Calculated properties

Within r2SCAN+rVV10, a sheet of Mn2SSe2 in R-3m (thickness of 2 layers) is found to have an electron work function of 5.66 eV. SrCaNi4Sn2 in P-6m2 was studied in TM (remark: doubtful: it includes the strain energy of another functional's geometry), where its formation energy per atom equals -0.31 eV atom⁻¹. Lu2Ge2O7 in C2/m was studied in DFT-PBEsol, where its electron effective mass m* equals 0.40 m₀. Within N12-SX, Hf2O(010) in Pnnm (slab thickness = 8.5 Å) is found to have a computed E_g of 0.00 eV. Within optB88-vdW, a neutral Se-on-S antisite (next to 2 Hf and 1 Ti) in HfTiS2Se2 in Pm (24-site supercell) is found to have an electronic DOS in a window of about ±0.4 eV centered on the Fermi energy of 0.201 states/eV per atom. Within DFT-r2SCAN, a Cd-on-Ru substitution (site 1 of 3) in Ru7B3 in P63mc (site fraction 1/28) is found to have an electronic DOS in a window of about ±0.4 eV centered on the Fermi energy of 0.809 states/eV per atom. Within DFT-HSE06, a C-on-N substitution (site 1 of 8) in TiMo3N4 in P3m1 (12.5% C doping) is found to have an electronic DOS in a window of about ±0.4 eV centered on the Fermi energy of 0.307 states/eV per atom. A neutral Ca vacancy in Ca6InO8 in Fm-3m (30-site supercell) was studied in DFT-HSE06, where its electronic DOS in a window of about ±0.4 eV centered on the Fermi energy equals 0.495 states/eV per atom. ScTiIr in P-62m was studied in r2SCAN+SOC, where its formation energy per atom equals -0.83 eV atom⁻¹. A neutral Al vacancy (next to 3 Al and 7 Mg) in BaMg7Al5 in Cm (26-atom cell) was studied in DFT-r2SCAN, where its average outward displacement of the defect's nearest neighbors equals -0.015 angstrom and its largest displacement of a host atom equals 0.087 angstrom. Within rVV10, a sheet of CrPd2O6 in C2/m (thickness of 3 layers) is found to have a cleaving energy of 0.48 J m-2. A neutral Co-on-Ir antisite in Ti4Ir2Co in R-3m (28-site supercell) was studied in DFT-r2SCAN (remark: doubtful), where its M_tot per cell equals 4.617 Bohr magnetons. Within DFT (LDA), BaCuSn in C2/m is found to have a softest optical mode frequency at q = 0 (negative if unstable) of 38.04 cm-1. Experiment gives undoped CuGaSe2 (I-42d) a band gap of 1.7 eV (experimental value quoted from Samanta). Within WC, a Hf-on-Ga substitution in chalcopyrite copper gallium diselenide (25% Hf doping) is found to have a computed largest eigenvalue gap in the neighborhood of the Fermi level of 0.397 eV and a computed gap between the highest occupied and lowest unoccupied levels of 0.000 eV. Within r2SCAN+D3(BJ), a Nb-on-Hf substitution (site 1 of 2) in Hf4TaSe10 in P-1 (site fraction 1/8) is found to have an a of 3.662 angstrom, a cell parameter along the b axis of 8.884 angstrom, a c-axis length of 11.52 angstrom, an average distance from the dopant site to its 6 nearest neighbors of 2.626 angstrom and a volume change per atom of -1.603 %. Within N12, an Al-on-Si substitution (site 3 of 10) in Si5C in Cm (site fraction 1/30) is found to have an electronic DOS in a window of about ±0.4 eV centered on the Fermi energy of 0.083 states/eV per atom. V3Te4Se2 in Cm was studied in rev-vdW-DF2, where its atomic volume equals 22.8 Å^3/atom. Within DFT-HSE06, MoNi8(100) in I4/mmm (slab thickness = 7.4 Å) is found to have a magnetization M of 0.64 μ_B/atom. Within DFT (LDA), a (110) film of Zr2MoCu (~7 Å thick, outermost Cu replaced by Au) is found to have an electron work function of 4.14 eV. Within vdW-DF2, a Fe-on-Pt substitution (site 2 of 2) in Hf2Pt2Se3Te5 in P1 (site fraction 1/4) (remark: doubtful: it includes the strain energy of another functional's geometry) is found to have an energy of substitution of 0.71 eV. CaIn3Bi2 in C2/c was studied in DFT-PBEsol, where its formation energy per atom equals -0.25 eV atom⁻¹. Within optB88-vdW, the neutral Sb self-interstitial in uranium antimonide in Fm-3m (Sb-rich environment, 32 atoms per supercell) (remark: doubtful: it includes the strain energy of another functional's geometry) is found to have a formation enthalpy of 2.47 eV. Cr2Pd5Pt in I4/mmm was studied in r2SCAN-L (remark: not the ground state), where its magnetization M equals 0.72 μ_B/atom. Within MACE-MPA-0 (machine-learned potential), Ru2CoNi2Al5 in P4mm is found to have an elastic tensor component C44 of 106.6 GPa, a polycrystalline Poisson's ratio ν (Hill average) of 0.260, a polycrystalline longitudinal elastic wave velocity v_l of 6.791 km/s, an isotropic aggregate V_S of 3.868 km/s and an elastic-constant Debye temperature T_D of 549.4 K.